Calculated properties

According to r2SCAN, Sc<sub>2</sub>Ti<sub>2</sub>Ru<sub>7</sub>As<sub>6</sub> [Fmmm] has a G-modulus of 94 GPa and an elastic modulus of 243 GPa.
At the r2SCAN level, RhSi<sub>2</sub> [Fm-3m] shows a volume per atom of 15.0 Å^3/atom.
According to r2SCAN+U+rVV10, cesium hexafluoromanganate(IV) [Fm-3m] has a density of 4.21 g/cm^3. Experimentally, it has a density of 4.068 g/cm³ (K2PtCl6 type, X-ray density).
At the PBE level, Ta<sub>3</sub>VO<sub>6</sub> [R-3] shows a largest site-resolved magnetic moment of 1.10 μB, a volume magnetization μ<sub>0M</sub> of 0.09 T, a modulus of the electron spin polarization P(E<sub>F</sub>) of 81 % and an energy of the lowest non-ferromagnetic order relative to the ferromagnetic state of 4 meV per magnetic atom.
At the r2SCAN+rVV10 level, GeC<sub>4</sub>F<sub>4</sub> [P2<sub>1</sub>2<sub>1</sub>2] shows a volume per atom of 11.0 Å^3/atom.
At the HSE06 level, bismuth orthoborate [P2<sub>1</sub>3] shows a magnetic moment of 0.00 μB/atom.
At the PBE level, YRh4B4 [P42/nmc] shows a density of 8.53 g/cm^3, an E<sub>hull</sub> (compound itself excluded from the hull) of 8 meV/atom, a cohesive energy of 6.38 eV/atom and a D(E<sub>F</sub>) of 0.50 per eV per atom.
According to r2SCAN, BiMg<sub>2</sub>AlO<sub>6</sub> [C2] has a heat of formation of -2.25 eV/atom.
At the r2SCAN+D3 level, La<sub>2</sub>AgH<sub>2</sub> [I4/mmm] shows a volume per atom of 19.9 Å^3/atom.
At the PBE level, Dy<sub>2</sub>PdPt<sub>3</sub>In<sub>2</sub> [P-4m2] shows a density of 13.14 g/cm^3 and a D(E<sub>F</sub>) of 0.46 per eV per atom.
According to r2SCAN, Al<sub>3</sub>BC [P6<sub>3</sub>/mmc] has a G-modulus of 141.3 GPa and an elastic modulus of 324 GPa.
At the r2SCAN level, KCuVSe<sub>3</sub> [Cmcm] shows a largest site-resolved magnetic moment of 1.74 μB, a volume magnetization μ<sub>0M</sub> of 0.12 T, a modulus of the electron spin polarization P(E<sub>F</sub>) of 72 % and an energy of the lowest non-ferromagnetic order relative to the ferromagnetic state of 5 meV per magnetic atom.
At the PBEsol+DMFT at 600 K level, Co2SiO4 [Fd-3m] shows a magnetic-ion contribution to the states at the poorer edge of the DMFT gap (0 if there is no gap or a wide band sets it) of 91 % and a mean long-time local moment on cobalt in dynamical mean-field theory of 2.9 μB.
According to r2SCAN, BaCu [P63/mmc] has a density of 4.65 g/cm^3, a cohesive energy of 3.01 eV/atom and a D(E<sub>F</sub>) of 0.53 per eV per atom.
According to r2SCAN, LiPtF6 [R-3] has a volume per atom of 12.0 Å^3/atom.
At the r2SCAN+rVV10 level, zirconium silicon selenide [P4/nmm] shows a volume per atom of 18.6 Å^3/atom. In experiments on it, the volume is 18.30 Å³/atom (diffraction).
At the r2SCAN+U+rVV10 level, TlCrCl<sub>3</sub> [P2<sub>1</sub>/c] shows a magnetic moment of 0.00 μB/atom.
At the PBE level, CrMnB<sub>4</sub> [P-6m2] shows a calculated band gap of 0.00 eV.
According to PBE, ScTi2AlGe [I4/mmm] has a magnetic moment of 0.00 μB/atom.
At the r2SCAN level, BiB2AsO6 [Pc] shows a magnetic moment of 0.00 μB/atom.
According to r2SCAN+rVV10, Au<sub>2</sub>TcI<sub>6</sub> [C2/m] has a density of 6.10 g/cm^3, an E<sub>hull</sub> (compound itself excluded from the hull) of 86 meV/atom and a cohesive energy of 2.60 eV/atom.
According to r2SCAN, LaSc(BO<sub>3</sub>)<sub>2</sub> [R-3c] has a density of 4.24 g/cm^3 and a cohesive energy of 7.04 eV/atom.
According to r2SCAN, La2MnAl [Fm-3m] has a volume per atom of 28.0 Å^3/atom.
At the r2SCAN+U, with Eu²⁺ and U = 5 eV level, EuAlBO<sub>4</sub> [I-4] shows a lowest-lying empty 4f level position calculated with r2SCAN + Hubbard U of 12.3 eV and a r2SCAN+U energy of the highest occupied 4f state of 1.9 eV.